Q: What does r2SCAN give for double perovskite strontium copper tellurate (under biaxial strain of +2.4% in the (001) plane)?
A: The net spin moment is 0.1 μ_B/atom.

Task: estimate the PBEsol result for FeCa2TeO6 (space group Fm-3m).
Answer: net spin moment 0.4 μ_B/atom

Q: What does PBE give for an ultrathin sheet of CrSiTe3 (chromium silicon telluride) (+2% in-plane biaxial strain)?
A: The net spin moment is 0.6 μ_B/atom.

Task: estimate the r2SCAN result for gaspéite (nickel carbonate) (uniaxially strained by -1% along [11-20]).
Answer: net spin moment 0.0 μ_B/atom

Task: estimate the PW91 result for Hf2WTiO8 (hafnium tungsten titanium oxide) (space group Pm) (under biaxial strain of -0.8% in the (001) plane).
Answer: net spin moment 0.1 μ_B/atom

Q: What does r2SCAN give for Ni (nickel) (under biaxial strain of -1.5% in the (001) plane)?
A: The net spin moment is 0.7 μ_B/atom.
As measured, unstrained Ni (Fm-3m) has a saturation moment per atom of 0.604 μB (extrapolated to 0 K).

Q: What does HSE06 give for Cr2Se3 (chromium(III) selenide) (space group R-3) (uniaxially strained by +2.25% along [0001])?
A: The net spin moment is 0.0 μ_B/atom.

Q: What does PBE give for MnFe2CoB2 (space group Cm) (+1.6% biaxial strain in the (001) plane)?
A: The net spin moment is 0.9 μ_B/atom.

Q: What does PBEsol give for HfZrVO6 (space group P3m1)?
A: The net spin moment is 0.1 μ_B/atom.

Q: What does LDA (VWN) give for tolbachite (copper(II) chloride) (space group C2/m)?
A: The net spin moment is 0.0 μ_B/atom.

Task: estimate the PBEsol result for CoZnO3 (cobalt zinc oxide) (space group R-3) (uniaxially strained by -0.5% along [0001]).
Answer: net spin moment 0.2 μ_B/atom

Task: estimate the PBEsol result for the Fe-Co-Pd-Cu compound FeCoPdCu (space group Pmmm) (under biaxial strain of +3% in the (001) plane).
Answer: net spin moment 1.2 μ_B/atom

Task: estimate the WC result for LiFeS2 (space group P-3m1).
Answer: net spin moment 0.2 μ_B/atom

Task: estimate the LDA result for Cr2Cu2PAs (space group P4mm).
Answer: net spin moment 0.0 μ_B/atom

Task: estimate the PBE result for FePdB2 (space group I-4m2).
Answer: net spin moment 0.2 μ_B/atom

Task: estimate the PBEsol result for Co3In2Te2 (cobalt indium telluride) (space group R-3m) (spins antiparallel between neighbouring (0001) planes).
Answer: net spin moment 0.0 μ_B/atom

Q: What does PBEsol give for the Ni-Cu compound Ni3Cu4 (space group I4/mmm) (at 16 gigapascals)?
A: The net spin moment is 0.1 μ_B/atom.

Task: estimate the optB88-vdW result for FeNiB (iron nickel boride) (space group Fmmm) (under biaxial strain of -1% in the (010) plane).
Answer: net spin moment 0.6 μ_B/atom

Q: What does PBE+U give for SrNi2Ge2O7 (space group Cmcm)?
A: The net spin moment is 0.0 μ_B/atom.

Q: What does r2SCAN give for LiMnHf2F11 (lithium manganese hafnium fluoride) (space group Cm)?
A: The net spin moment is 0.3 μ_B/atom.

Q: What does LDA give for Li2VCrO4 (lithium vanadium chromium oxide) (space group C2/m) (uniaxially strained by +3% along [001])?
A: The net spin moment is 0.0 μ_B/atom.

Task: estimate the HSE06 result for MnTe (manganese telluride) (space group I-4m2).
Answer: net spin moment 0.0 μ_B/atom

Q: What does r2SCAN+rVV10 give for TiSiCSn (space group R3m)?
A: The net spin moment is 0.1 μ_B/atom.

Q: What does PBEsol give for HTT NiLa2O4?
A: The net spin moment is 0.1 μ_B/atom.

Task: estimate the LDA result for Li2NiMn3O8 (lithium nickel manganese oxide) (space group R-3m) (remark: not the ground state).
Answer: net spin moment 0.7 μ_B/atom
Experiment gives LiNi0.5Mn1.5O4 (cation-ordered cubic spinel, P4332) a saturation moment per atom of 0.4571 μB (powder, 2 K, VSM magnetization isotherm).

Task: estimate the PBE result for the Ni-Cu compound Ni2Cu (space group P-3m1).
Answer: net spin moment 0.0 μ_B/atom

Task: estimate the LAK result for Li2MnN2 (lithium manganese nitride) (space group P-3m1) (uniaxially strained by -1.5% along [1-100]).
Answer: net spin moment 0.6 μ_B/atom

Q: What does PBE give for SbVF8 (space group C2/m)?
A: The net spin moment is 0.1 μ_B/atom.

Task: estimate the PBEsol result for Cr2HfTiN4 (chromium hafnium titanium nitride) (space group P2/m) (remark: doubtful).
Answer: net spin moment 0.5 μ_B/atom

Task: estimate the PBEsol result for L10 iron platinum.
Answer: net spin moment 1.6 μ_B/atom
Experimentally, it has a net moment of 1.7 μB/atom.

Task: estimate the LDA+U result for MgCo7O8 (magnesium cobalt oxide) (space group P3m1) (remark: not the ground state).
Answer: net spin moment 1.3 μ_B/atom

Task: estimate the PBE result for Ruddlesden–Popper potassium tetrafluoronickelate(II) (shear strain of +3% between the [100] and [001] directions).
Answer: net spin moment 0.0 μ_B/atom